Simulation summary

PBE run on ordered Sn₀.₂Ge₀.₄Si₀.₄ in R3m, Ga_Ge (next to 4 Ge), dopant: Ga, 8.33% finished: a-axis lattice constant = 4.095 Å, unit-cell parameter c = 50.80 Å, mean distance between the dopant and its 4 nearest neighbours = 2.474 Å, change in cell volume per atom = -0.210 %
PBEsol+D3 run on wurtzite indium(III) arsenide finished: average volume per atom = 28.2 A^3/atom [experiment: InAs (F-43m): volume 27.79 Å³/atom (diffraction)]
PBE run on In2GaAlO6 in R3, Sn substituting for Ga, 1 in 4 finished: theoretical largest gap near E_F = 1.752 eV, theoretical electronic gap between occupied and empty levels = 0.000 eV
PBEsol run on aluminium tantalate in P2/c, Ta_Al[0], 24-atom host supercell, chemical potentials taken from the elemental phases finished: formation energy = 3.16 eV